{"formula": "high-pressure clinoenstatite (magnesium metasilicate)", "xc": "r²SCAN0", "mean atomic volume [Å3/atom]": 9.9, "experiment": "MgSiO3 (Pbca): volume = 10.40 Å³/atom (diffraction)"}
{"formula": "NiMn12Cl26", "sg": "P-3", "xc": "r²SCAN+U", "mean atomic volume [Å3/atom]": 22.9}
{"formula": "EuNi₂Sb₂", "sg": "I4/mmm, #139", "xc": "PBE", "mean atomic volume [Å3/atom]": 20.9}
{"formula": "Ta₂MnSi₆", "sg": "C222, #21", "xc": "PBE", "mean atomic volume [Å3/atom]": 13.8}
{"formula": "BiPaO₄", "sg": "I4₁/amd, #141", "xc": "r²SCAN+rVV10", "mean atomic volume [Å3/atom]": 13.6}
{"formula": "tetragonal bismuth chloride oxide", "sg": "P4/nmm, #129", "xc": "r²SCAN+rVV10", "mean atomic volume [Å3/atom]": 18.6, "experiment": "volume = 18.59 Å³/atom (diffraction)"}
{"formula": "CaYNiSi₂", "sg": "C2/m, #12", "xc": "r2SCAN", "mean atomic volume [Å3/atom]": 19.5}
{"formula": "HfCoH₃", "sg": "Cmcm, #63", "xc": "r2SCAN", "mean atomic volume [Å3/atom]": 7.7}
{"formula": "Rb2HgMnCl6", "sg": "Fm-3m", "xc": "r²SCAN+U", "mean atomic volume [Å3/atom]": 27.7}
{"formula": "NaCu₄S₄", "sg": "P3̄m1, #164", "xc": "r²SCAN+rVV10", "mean atomic volume [Å3/atom]": 17.1}
{"formula": "SrMg(BF₄)F₃", "sg": "P2₁/m, #11", "xc": "r²SCAN+rVV10", "mean atomic volume [Å3/atom]": 11.5}
{"formula": "ThRhBi", "sg": "F4̄3m, #216", "xc": "r²SCAN+rVV10", "mean atomic volume [Å3/atom]": 25.8}
{"formula": "HfVNiB₆", "sg": "Pmma, #51", "xc": "r2SCAN", "mean atomic volume [Å3/atom]": 8.4}
{"formula": "K₂SbBrCl₅", "sg": "P1̄, #2", "xc": "HSEsol", "mean atomic volume [Å3/atom]": 30.4}
{"formula": "CaBiI₃", "sg": "C2/m, #12", "xc": "r²SCAN+rVV10", "mean atomic volume [Å3/atom]": 41.4}
{"formula": "Na₂LiAuS₂", "sg": "Ibam, #72", "xc": "r2SCAN", "mean atomic volume [Å3/atom]": 20.8}